Simulation summary

ordered CdS₀.₅Se₀.₅ (No. 115), ε_biax = -1.6% in the (001) plane; PBE; volume: 27.4 Å³/atom
delafossite CuAlO₂ (No. 166); r2SCAN; volume: 9.9 Å³/atom [lab value: volume = 10.04 Å³/atom (diffraction)]
Ag; LDA; volume: 16.0 Å³/atom [lab value: volume = 17.06 Å³/atom (diffraction)]
AgCd (Pm-3m), at 3 GPa; PET-OMAD-S (machine-learned potential); volume: 17.6 Å³/atom [lab value: AgCd (Pm-3m) at ambient pressure: volume = 18.46 Å³/atom (diffraction)]
alpha-LaC₂; PBE; volume: 17.2 Å³/atom [lab value: volume = 16.95 Å³/atom (diffraction)]
Al1 Ga2 N1 P2 (No. 44); PBEsol; volume: 16.6 Å³/atom
Al1 In1 N3 Sc1 (No. 156), +3% uniaxial deformation along [0001]; PBE; volume: 11.3 Å³/atom
As1 Ga1, ε_biax = -1% in the (001) plane; r2SCAN+D3(BJ); volume: 22.3 Å³/atom [lab value: unstrained As1 Ga1 (F-43m): volume = 22.59 Å³/atom (diffraction)]
ordered InAs₀.₇₅Sb₀.₂₅ (No. 121); PBEsol; volume: 29.8 Å³/atom
A-type La₂O₃, +0.5% uniaxial deformation along [112̄0]; PET-MAD-S 1.6 (machine-learned potential); volume: 16.3 Å³/atom [lab value: unstrained La2O3 (Ia-3): volume = 18.62 Å³/atom (diffraction)]
C1 Ca1 N2 (No. 166), ε_biax = +1.5% in the (0001) plane; r2SCAN; volume: 14.9 Å³/atom [lab value: unstrained C1 Ca1 N2 (R-3m): volume = 14.54 Å³/atom (diffraction)]
Al2 C2 Sn1 (No. 164); SevenNet-l3i5 (machine-learned potential); volume: 13.5 Å³/atom
ordered Sc₀.₅Ga₀.₅N (No. 160); PET-OMat-S (machine-learned potential); volume: 13.3 Å³/atom
AlB2-type NbB2 (P6/mmm), at 4 GPa; LDA; volume: 8.8 Å³/atom
AlB2-type HfB₂ (No. 191); PBE; volume: 10.0 Å³/atom [lab value: volume = 9.90 Å³/atom (diffraction)]
Al1 Co2 W1 (No. 123); LDA; volume: 11.6 Å³/atom